First-principles data

Q: What does revPBE+D3(BJ) give for AlInPAs (Cm, monoclinic)?
A: The calculated bandgap energy is 1.4 eV.

Q: What does BLYP give for a two-dimensional (2D) nanosheet of HfSnN2Cl2?
A: The calculated bandgap energy is 1.4 eV.

Task: estimate the GGA-PBE result for CdHgZr2S6 (R32, rhombohedral).
Answer: calculated bandgap energy 0.9 eV

Task: estimate the PBE+D3 result for a sheet of BiSb3Te6 (Cm) (1 layer).
Answer: calculated bandgap energy 0.8 eV
In experiments on bulk BiSb3Te6 (alloy, R-3m), the band gap is 0.17 eV (FTIR absorption edge).